DFT results

| Formula | Space group | Case | Method | Remark | Theoretical lowest direct bandgap [eV] | observed |
|---|---|---|---|---|---|---|
| wurtzite gallium(III) phosphide | P63mc | - | GW (G0W0 from LDA) | - | 1.966 | GaP (wurtzite, P63mc): band gap 2.13 eV (nanostructure, 4 K) |
| HfZr3O8 | Pm-3m | - | RPBE | - | 3.433 | - |
| cubic perovskite BZO | - | at 8 GPa, starting from the Amm2 structure | GW (G0W0 from PBE) | - | 4.939 | BaZrO3 (cubic perovskite, Pm-3m) at ambient pressure: smallest direct gap 4.89 eV (UV-visible transmittance) |
| Al3PAs2 | P3m1 | - | GW (G0W0 from LDA) | - | 2.591 | - |
| wurtzite cuprous chloride | P63mc | [1-100] axis strained by +2%, remaining dimensions unchanged | DFT-PBE | - | 0.503 | unstrained CuCl (γ, F-43m): band gap 3.39 eV |
| InGaScAlO6 | Cm | uniaxial strain ε = +1.5% along [010] | DFT-PBE | - | 2.099 | - |
| fluorite titania | - | - | DFT-PBEsol | - | 1.795 | TiO2 (anatase, I41/amd): smallest direct gap 3.5 eV |
| KLiH2O2 | P-4m2 | - | PBE0@PBE | - | 5.946 | - |
| TiSnS4 | P-3m1 | - | GW (G0W0 from PBE) | - | 1.580 | - |
| Pb2BiTaS6 | C2/m | - | DFT-PBE | - | 0.685 | - |
| BaSrZr2O6 | P4/mmm | - | HSE06@PBE | - | 5.434 | - |
| MgZnO2 | Cm | - | DFT-PBEsol | - | 1.721 | MgZnO2 (alloy, P63mc): band gap 4.5 eV (film) |
| Al6PAs3Sb2 | Cm | 4 GPa | HSE06@PBE | - | 1.632 | - |
| wurtzite zinc(II) selenide | - | biaxially strained by +0.75% in the (0001) plane | MS2 | - | 1.721 | unstrained ZnSe (wurtzite, P63mc): band gap 2.8 eV |
| GeBi2Sb2Se7 | P3m1 | biaxially strained by +1% in the (0001) plane | DFT (LDA) | doubtful: the gap is so narrow that the bands may be crossed or inverted | 0.040 | - |
| W3MoS5Se3 | Pm | - | DFT (LDA) | - | 1.264 | - |
| Sc2AlN3 | Immm | - | r²SCAN+rVV10 | - | 2.018 | - |
| Fe2Si3 | P-4c2 | +1.5% uniaxial strain along [100] | DFT-PBEsol | doubtful: the gap is so narrow that the bands may be crossed or inverted | 0.239 | - |
| monoclinic sodium hydroxide | - | [001] axis strained by +1.6%, remaining dimensions unchanged | HSE06@PBE | - | 4.528 | - |
| CaBe2CS | P3m1 | - | GW (G0W0 from LDA) | - | 3.286 | - |
| Cs2SnCl3I3 | R3m | - | PBEsol0 | - | 2.358 | - |
| rocksalt lithium chloride | Fm-3m | uniaxial strain ε = +1.6% along [001] | GW (G0W0 from PBE) | - | 8.989 | unstrained LiCl (NaCl structure, Fm-3m): band gap 9.4 eV |
| AlPN2 | - | sheet, +0.8% biaxial strain in its plane | DFT-PBE | - | 2.019 | - |
| scandium aluminate | P63/mmc | - | hybrid DFT (HSE06) | - | 6.300 | - |